DFT results

GeBi2Te4 in I-4m2 by GGA-PBEsol -> volume per atom 32.4 Å3/atom [observed: GeBi2Te4 (R-3m): volume 29.61 Å³/atom (diffraction)]
Mo6IrAu in Pm-3 by PET-OMAD-S (machine-learned potential) -> volume per atom 15.3 Å3/atom
Sc2GaN3 in P4/mmm by PET-MAD-S 1.6 (machine-learned potential) -> volume per atom 10.8 Å3/atom
ordered Hf0.25Zr0.75O2 in P-4m2, -0.8% (110) biaxial strain by SevenNet-0 (machine-learned potential) -> volume per atom 11.5 Å3/atom
ordered PbSe0.6Te0.4 in C2/m, -2.4% (0001) biaxial strain by rev-vdW-DF2 -> volume per atom 31.9 Å3/atom
BaFeO3 in Pm-3m by r2SCAN meta-GGA -> volume per atom 12.2 Å3/atom [observed: BaFeO3 (R3m): volume 13.08 Å³/atom (293 K, diffraction)]
MoCu2Al in P4/mmm by MACE-MPA-0 (machine-learned potential) -> volume per atom 13.3 Å3/atom
zinc-blende CuBr by PBE+D3 -> volume per atom 22.5 Å3/atom [observed: volume 23.09 Å³/atom (diffraction)]
ordered CaTe0.75Se0.25 in Pm-3m by MACE-MPA-0 (machine-learned potential) -> volume per atom 31.3 Å3/atom
LaNiZn2 in Cmmm by GGA-PBEsol -> volume per atom 18.7 Å3/atom
α-quartz GeO2 by rigid-ion Morse (force field) -> volume per atom 16.6 Å3/atom [observed: volume 13.53 Å³/atom (diffraction)]
beta-H2CdO2 by PBE+D3(BJ) -> volume per atom 10.0 Å3/atom [observed: H2CdO2 (Cm): volume 9.85 Å³/atom (diffraction)]
ordered Cd0.25Zn0.75O in Amm2 by WC -> volume per atom 13.2 Å3/atom
Ga2Al2As3Bi in Pm by RPBE -> volume per atom 27.0 Å3/atom
B1 AgBr by r2SCAN meta-GGA -> volume per atom 24.2 Å3/atom [observed: volume 24.04 Å³/atom (diffraction)]
sillimanite (Al2SiO5), -3% (100) biaxial strain by SevenNet-0 (machine-learned potential) -> volume per atom 10.4 Å3/atom [observed: unstrained Al2SiO5 (Pnma): volume 10.35 Å³/atom (diffraction)]
InGaAl2Sb4 in Cm by DFT-LDA -> volume per atom 29.5 Å3/atom
V2TaMoC4 in C2/m by PET-OMat-S (machine-learned potential) -> volume per atom 10.0 Å3/atom
wurtzite GaSb, at 2 GPa by r2SCAN meta-GGA -> volume per atom 27.8 Å3/atom
PtBi2 in P-3m1, initial space group C2/m by DFT-LDA -> volume per atom 25.6 Å3/atom [observed: PtBi2 (Pa-3): volume 25.09 Å³/atom (diffraction)]
C2Si in P3m1, -1.2% biaxial strain in the (0001) plane by non-SCC DFTB (tight binding) -> volume per atom 9.0 Å3/atom
ordered Ga0.5Al0.5As in Cm, +1% (001) biaxial strain by GFN1-xTB (tight binding) -> volume per atom 23.1 Å3/atom
VSi5C6 in P-4m2, at 5 GPa by PET-OMat-S (machine-learned potential) -> volume per atom 10.5 Å3/atom
Sr2ZrTiO6 in Amm2 by rigid-ion Morse (force field) (remark: doubtful) -> volume per atom 13.3 Å3/atom
CaY2CrO6 in R-3, at 8 GPa by LAK -> volume per atom 12.2 Å3/atom
lithium niobite (LiNbO2), +2% (11-20) biaxial strain by PET-MAD-S 1.6 (machine-learned potential) -> volume per atom 9.9 Å3/atom [observed: unstrained LiNbO2 (P63/mmc): volume 9.66 Å³/atom (diffraction)]
ordered Hf0.25Zr0.75Se2 in Cmmm by GGA-PBEsol -> volume per atom 22.9 Å3/atom
Al2In2BiAs2Sb in Pmm2, [010] axis strained uniaxially by -1% by DFT-LDA -> volume per atom 28.2 Å3/atom
ordered In0.6Al0.4P in I-4m2, +2% (001) biaxial strain by GGA-PBEsol -> volume per atom 23.7 Å3/atom
Nb2MnSi6 in C222 by MACE-MPA-0 (machine-learned potential) -> volume per atom 13.8 Å3/atom
Sr2SnZrO6 in Pmm2 by rigid-ion Morse (force field) (remark: doubtful) -> volume per atom 14.0 Å3/atom
LaLuO3 in P-3m1 by GGA-PBE -> volume per atom 14.6 Å3/atom